Simulation summary

Task: estimate the r²SCAN result for tetragonal AlCoFe6 (space group P4/mmm, #123).
Answer: largest local moment 2.81 μ_B, saturation magnetization 2.15 T, magnitude of the spin polarisation P at the Fermi energy 22 % and energy of the lowest non-ferromagnetic order relative to the ferromagnetic state 202 meV per magnetic atom

Q: What does r²SCAN give for rhombohedral AlFe5Mn2 (space group R-3m, #166)?
A: The largest local moment is 3.22 μ_B, the saturation magnetization is 2.26 T, the magnitude of the spin polarisation P at the Fermi energy is 53 % and the energy of the lowest non-ferromagnetic order relative to the ferromagnetic state is 15 meV per magnetic atom.

Task: estimate the r²SCAN result for ScTi2Pb (space group Cmcm).
Answer: largest local moment 1.37 μ_B, saturation magnetization 0.00 T and magnitude of the spin polarisation P at the Fermi energy 0.00 %

Q: What does r²SCAN give for cubic GaPt12Mn3 (space group Im-3m, #229)?
A: The largest local moment is 4.08 μ_B, the saturation magnetization is 0.68 T, the magnitude of the spin polarisation P at the Fermi energy is 17 % and the energy of the lowest non-ferromagnetic order relative to the ferromagnetic state is 22 meV per magnetic atom.

Task: estimate the r²SCAN result for cubic ZnNi6Sb (space group Fm-3m, #225).
Answer: largest local moment 0.25 μ_B, saturation magnetization 0.15 T, magnitude of the spin polarisation P at the Fermi energy 44 % and energy of the lowest non-ferromagnetic order relative to the ferromagnetic state 10 meV per magnetic atom

Task: estimate the r²SCAN result for tetragonal FeTbGe (space group P4/nmm, #129) (remark: 4f moments left out).
Answer: largest local moment 3.03 μ_B, saturation magnetization 0.56 T, magnitude of the spin polarisation P at the Fermi energy 72 % and energy of the lowest non-ferromagnetic order relative to the ferromagnetic state 7 meV per magnetic atom

Q: What does r²SCAN give for rhombohedral Sr2F5 (space group R3m, #160) (remark: the magnetic order is undecided)?
A: The largest local moment is 0.58 μ_B, the saturation magnetization is 0.12 T and the energy of the lowest non-ferromagnetic order relative to the ferromagnetic state is 0.0 meV per magnetic atom.

Q: What does HSE give for Sr3Fe2O5 (space group Immm)?
A: The largest local moment is 3.40 μ_B, the saturation magnetization is 0.00 T and the energy of the lowest non-ferromagnetic order relative to the ferromagnetic state is -106 meV per magnetic atom.
When Sr3Fe2O5 (Immm) is measured, the ordered moment is 2.76 μB (for Fe, at 1.4 K, by neutron diffraction, on a powder).

Q: What does r²SCAN give for monoclinic IrAg2O4 (space group C2/m, #12) (remark: the magnetic order is undecided)?
A: The largest local moment is 0.32 μ_B, the saturation magnetization is 0.11 T, the magnitude of the spin polarisation P at the Fermi energy is 57 % and the energy of the lowest non-ferromagnetic order relative to the ferromagnetic state is 2 meV per magnetic atom.

Q: What does r2SCAN+U give for triclinic V15TiO24 (space group P1, #1) (remark: the magnetic order is undecided)?
A: The largest local moment is 1.72 μ_B, the saturation magnetization is 0.14 T and the energy of the lowest non-ferromagnetic order relative to the ferromagnetic state is -11 meV per magnetic atom.

Task: estimate the r²SCAN result for trigonal FeY6Si2S14 (space group P3, #143) (remark: the magnetic order is undecided).
Answer: largest local moment 3.41 μ_B, saturation magnetization 0.10 T and energy of the lowest non-ferromagnetic order relative to the ferromagnetic state -1 meV per magnetic atom

Task: estimate the r²SCAN result for trigonal In3La9C2 (space group P-3m1, #164) (remark: the magnetic order is undecided).
Answer: largest local moment 0.04 μ_B, saturation magnetization 0.03 T and magnitude of the spin polarisation P at the Fermi energy 7 %

Q: What does r2SCAN+rVV10 give for MnGa2Se4 (space group I-4)?
A: The largest local moment is 4.27 μ_B, the saturation magnetization is 0.00 T and the energy of the lowest non-ferromagnetic order relative to the ferromagnetic state is -9 meV per magnetic atom.
Measurements on it find an ordered moment of 4.8 μB (for Mn, neutron powder diffraction at 4.2 and 3 K).

Q: What does r²SCAN give for orthorhombic ZnIr2Pu2 (space group Immm, #71) (remark: the magnetic order is undecided)?
A: The largest local moment is 4.65 μ_B, the saturation magnetization is 0.00 T, the magnitude of the spin polarisation P at the Fermi energy is 0.00 % and the energy of the lowest non-ferromagnetic order relative to the ferromagnetic state is -2 meV per magnetic atom.

Task: estimate the r²SCAN result for rhombohedral ZrSc4O (space group R-3m, #166).
Answer: largest local moment 0.24 μ_B, saturation magnetization 0.00 T, magnitude of the spin polarisation P at the Fermi energy 0.00 % and energy of the lowest non-ferromagnetic order relative to the ferromagnetic state -10 meV per magnetic atom

Task: estimate the r2SCAN+U result for orthorhombic Tc2Co2CaO8 (space group Imm2, #44) (remark: the magnetic order is undecided).
Answer: largest local moment 2.53 μ_B and saturation magnetization 0.29 T

Task: estimate the revTPSS result for rhombohedral CuCo4Ti3 (space group R-3m, #166) (remark: the magnetic order is undecided).
Answer: largest local moment 0.67 μ_B, saturation magnetization 0.00 T, magnitude of the spin polarisation P at the Fermi energy 0.00 % and energy of the lowest non-ferromagnetic order relative to the ferromagnetic state -4 meV per magnetic atom

Task: estimate the r²SCAN result for cubic In2Mn2O7 (space group Fd-3m, #227).
Answer: largest local moment 2.55 μ_B, saturation magnetization 0.61 T and energy of the lowest non-ferromagnetic order relative to the ferromagnetic state 9 meV per magnetic atom

Task: estimate the r²SCAN result for orthorhombic In3Sc7 (space group Cmmm, #65).
Answer: largest local moment 0.53 μ_B, saturation magnetization 0.00 T, magnitude of the spin polarisation P at the Fermi energy 0.00 % and energy of the lowest non-ferromagnetic order relative to the ferromagnetic state -10 meV per magnetic atom

Q: What does r2SCAN+U give for La2NiO4 (space group Cmce)?
A: The largest local moment is 1.61 μ_B, the saturation magnetization is 0.00 T and the energy of the lowest non-ferromagnetic order relative to the ferromagnetic state is -120 meV per magnetic atom.
Experiment gives it an ordered moment of 1.7 μB (for Ni, roughly, by neutron diffraction).

Q: What does r²SCAN give for tetragonal Ga4Co3Mn (space group P4/mmm, #123)?
A: The largest local moment is 3.19 μ_B, the saturation magnetization is 0.26 T, the magnitude of the spin polarisation P at the Fermi energy is 18 % and the energy of the lowest non-ferromagnetic order relative to the ferromagnetic state is 11 meV per magnetic atom.

Task: estimate the r2SCAN+U result for triclinic V3Ru2NaO12 (space group P-1, #2).
Answer: largest local moment 1.02 μ_B, saturation magnetization 0.00 T and energy of the lowest non-ferromagnetic order relative to the ferromagnetic state -14 meV per magnetic atom

Q: What does r2SCAN+U give for monoclinic MnSb4O12 (space group P2, #3) (remark: the magnetic order is undecided)?
A: The largest local moment is 2.73 μ_B, the saturation magnetization is 0.17 T and the energy of the lowest non-ferromagnetic order relative to the ferromagnetic state is 0.0 meV per magnetic atom.

Q: What does r²SCAN give for monoclinic Al3Fe7 (space group C2/m, #12)?
A: The largest local moment is 2.69 μ_B, the saturation magnetization is 1.63 T, the magnitude of the spin polarisation P at the Fermi energy is 10 % and the energy of the lowest non-ferromagnetic order relative to the ferromagnetic state is 59 meV per magnetic atom.

Q: What does r²SCAN give for ScCo2 (space group Fd-3m)?
A: The largest local moment is 1.53 μ_B, the saturation magnetization is 0.60 T, the magnitude of the spin polarisation P at the Fermi energy is 61 % and the energy of the lowest non-ferromagnetic order relative to the ferromagnetic state is 72 meV per magnetic atom.

Q: What does r2SCAN+rVV10 give for Ag6(TeO6)(O2) (space group R-3)?
A: The largest local moment is 0.29 μ_B, the saturation magnetization is 0.00 T and the energy of the lowest non-ferromagnetic order relative to the ferromagnetic state is -19 meV per magnetic atom.

Task: estimate the r2SCAN+U result for triclinic Sr6YMnB6O18 (space group P-1, #2) (remark: the magnetic order is undecided).
Answer: largest local moment 3.40 μ_B, saturation magnetization 0.12 T and energy of the lowest non-ferromagnetic order relative to the ferromagnetic state 0.0 meV per magnetic atom

Task: estimate the r²SCAN result for alpha-manganese telluride (space group P63/mmc, #194).
Answer: largest local moment 4.38 μ_B, saturation magnetization 0.00 T and energy of the lowest non-ferromagnetic order relative to the ferromagnetic state -151 meV per magnetic atom
When it is measured, the ordered moment is 5 μB (NiAs type, for Mn).

Q: What does r²SCAN give for MnCr2Se2S2 (space group F-43m)?
A: The largest local moment is 4.21 μ_B, the saturation magnetization is 0.50 T and the energy of the lowest non-ferromagnetic order relative to the ferromagnetic state is -8 meV per magnetic atom.
Measurements on MnCr2Se2S2 (spinel, Fd-3m) find a saturation moment per atom of 0.369 μB (1.5 K, extrapolated to zero field, magnetization).

Q: What does r²SCAN give for tetragonal VTl2F5 (space group P4/mmm, #123)?
A: The largest local moment is 1.52 μ_B, the saturation magnetization is 0.00 T and the energy of the lowest non-ferromagnetic order relative to the ferromagnetic state is -16 meV per magnetic atom.

Q: What does r²SCAN give for monoclinic Ni5SrP2 (space group C2/m, #12) (remark: the magnetic order is undecided)?
A: The largest local moment is 0.23 μ_B, the saturation magnetization is 0.08 T, the magnitude of the spin polarisation P at the Fermi energy is 27 % and the energy of the lowest non-ferromagnetic order relative to the ferromagnetic state is 1 meV per magnetic atom.

Q: What does r²SCAN give for tetragonal Al3FeMn2 (space group P4/mmm, #123)?
A: The largest local moment is 2.83 μ_B, the saturation magnetization is 0.44 T, the magnitude of the spin polarisation P at the Fermi energy is 8 % and the energy of the lowest non-ferromagnetic order relative to the ferromagnetic state is -40 meV per magnetic atom.